Simulation summary

Experiment gives Ta (Im-3m) a Poisson's ratio of 0.35 (annealed), a longitudinal speed of sound of 4240 m/s, or 4.24 km/s (bcc (A2)), a transverse speed of sound of 2036 m/s, or 2.036 km/s (293 K) and a Debye temperature of 240 K (compiled low-temperature limit). Within DFT-PBEsol, alpha-tantalum is found to have a ν (Hill average) of 0.358, a polycrystalline P-wave velocity of 4.137 km/s, an isotropic aggregate V_S of 1.943 km/s and a Debye temperature (elastic) of 249.9 K.
cubic Pd7Te (space group Fm-3m) was studied in hybrid DFT (HSE06), where its ν (Hill average) equals 0.433.
cubic Y6In2NO (space group Fm-3m) was studied in hybrid DFT (HSE06), where its ν (Hill average) equals 0.209.
orthorhombic Mn2ReCdGe2 (space group Cccm) was studied in DFT (r2SCAN), where its ν (Hill average) equals 0.284, its polycrystalline P-wave velocity equals 4.651 km/s, its isotropic aggregate V_S equals 2.554 km/s and its Debye temperature (elastic) equals 324.6 K.
cubic MgNbRuAl (space group F-43m) was studied in DFT-PBEsol, where its ν (Hill average) equals 0.310, its polycrystalline P-wave velocity equals 6.242 km/s, its isotropic aggregate V_S equals 3.277 km/s and its Debye temperature (elastic) equals 439.6 K.
Within DFT (LDA), cubic YNp3H8 (space group Pm-3m) is found to have a ν (Hill average) of 0.347, a polycrystalline P-wave velocity of 3.616 km/s, an isotropic aggregate V_S of 1.748 km/s and a Debye temperature (elastic) of 261.9 K.
cubic Nb3Co (space group Pm-3n) was studied in DFT (r2SCAN), where its ν (Hill average) equals 0.308, its polycrystalline P-wave velocity equals 6.085 km/s, its isotropic aggregate V_S equals 3.204 km/s and its Debye temperature (elastic) equals 422.1 K.
Within DFT-PBEsol, cubic AuBiTe (space group P213) is found to have a ν (Hill average) of 0.409, a polycrystalline P-wave velocity of 2.881 km/s, an isotropic aggregate V_S of 1.132 km/s and a Debye temperature (elastic) of 127.1 K.
tetragonal Ti3TaCu2 (space group P4/mmm) was studied in DFT-PBEsol, where its ν (Hill average) equals 0.393, its polycrystalline P-wave velocity equals 4.766 km/s, its isotropic aggregate V_S equals 2.001 km/s and its Debye temperature (elastic) equals 273.4 K.
Within DFT-PBEsol, IrRhZnGa (space group F-43m) is found to have a ν (Hill average) of 0.309.
Within DFT-PBEsol, orthorhombic MnFeZnAl (space group Pmmm) is found to have a ν (Hill average) of 0.313, a polycrystalline P-wave velocity of 5.831 km/s, an isotropic aggregate V_S of 3.044 km/s and a Debye temperature (elastic) of 438.3 K.
Fr2NbBr6 (space group Fm-3m) was studied in DFT-PBEsol, where its ν (Hill average) equals 0.276, its polycrystalline P-wave velocity equals 1.886 km/s, its isotropic aggregate V_S equals 1.050 km/s and its Debye temperature (elastic) equals 106.8 K.
Within DFT (r2SCAN), SrEuAg2Cu2Ge4 (space group C222) is found to have a ν (Hill average) of 0.275, a polycrystalline P-wave velocity of 4.247 km/s, an isotropic aggregate V_S of 2.365 km/s and a Debye temperature (elastic) of 290.7 K.
Within DFT (r2SCAN), CrCo3 (space group Pm-3m) (remark: doubtful) is found to have a ν (Hill average) of 0.158, a polycrystalline P-wave velocity of 4.848 km/s, an isotropic aggregate V_S of 3.091 km/s and a Debye temperature (elastic) of 457.1 K.
Within hybrid DFT (HSE06), cubic Ba2ZrTaO6 (space group Fm-3m) is found to have a ν (Hill average) of 0.278, a polycrystalline P-wave velocity of 6.345 km/s, an isotropic aggregate V_S of 3.521 km/s and a Debye temperature (elastic) of 482.6 K.
Within DFT-PBEsol, orthorhombic Mn3SnC (space group Cmcm) is found to have a ν (Hill average) of 0.325, a polycrystalline P-wave velocity of 5.566 km/s, an isotropic aggregate V_S of 2.835 km/s and a Debye temperature (elastic) of 410.3 K.
Within DFT-PBEsol, cubic Ga4PBi3 (space group P-43m) is found to have a ν (Hill average) of 0.296, a polycrystalline P-wave velocity of 3.401 km/s, an isotropic aggregate V_S of 1.832 km/s and a Debye temperature (elastic) of 199.6 K.
Within DFT (r2SCAN), Ba2ZrMnO6 (space group Fm-3m) (remark: not the ground state) is found to have a ν (Hill average) of 0.235, a polycrystalline P-wave velocity of 7.016 km/s, an isotropic aggregate V_S of 4.127 km/s and a Debye temperature (elastic) of 576.8 K.
L12 SnNi3 was studied in DFT-PBEsol, where its ν (Hill average) equals 0.298, its polycrystalline P-wave velocity equals 5.586 km/s, its isotropic aggregate V_S equals 2.998 km/s and its Debye temperature (elastic) equals 430.2 K.
tetragonal Zr2MoGe2 (space group P4/mbm) was studied in DFT (r2SCAN), where its ν (Hill average) equals 0.303.
monoclinic FeCoPt2 (space group Cm) was studied in DFT-PBEsol, where its ν (Hill average) equals 0.345, its polycrystalline P-wave velocity equals 4.710 km/s, its isotropic aggregate V_S equals 2.293 km/s and its Debye temperature (elastic) equals 324.6 K.
Mo3Cu (space group Pm-3n) was studied in EAM (force field), where its ν (Hill average) equals 0.292, its polycrystalline P-wave velocity equals 5.881 km/s, its isotropic aggregate V_S equals 3.190 km/s and its Debye temperature (elastic) equals 425.1 K.
orthorhombic Co3IrAl2Ga2 (space group Pmmm) was studied in DFT (r2SCAN), where its ν (Hill average) equals 0.340, its polycrystalline P-wave velocity equals 5.430 km/s, its isotropic aggregate V_S equals 2.671 km/s and its Debye temperature (elastic) equals 388.8 K.
ScAg5 (space group F-43m) was studied in PET-MAD-S 1.6 (machine-learned potential), where its ν (Hill average) equals 0.353, its polycrystalline P-wave velocity equals 3.669 km/s, its isotropic aggregate V_S equals 1.747 km/s and its Debye temperature (elastic) equals 220.1 K.